First-principles data

PBE run on intermetallic AgAl3, (100) slab, about 10 Å thick ({111} on the underlying cubic axes), with Sn for the outermost Al finished: calculated band gap = 0.00 eV
PBE run on hafnium zirconium sulfide HfZrS4, two-dimensional crystal finished: calculated band gap = 1.09 eV
vdW-DF-cx run on LaLuO3 (lanthanum lutetium oxide), (11-20) slab, about 8 Å thick (on the ordered crystal's own axes) finished: calculated band gap = 2.59 eV
HSE06 run on InBr (indium monobromide) (space group #63), (010) surface plane, 12.1 Å film finished: calculated band gap = 1.56 eV; vs measured: bulk InBr (Cmcm): band gap = 2.13 eV (single crystal, 2 K, wavelength-modulated absorption)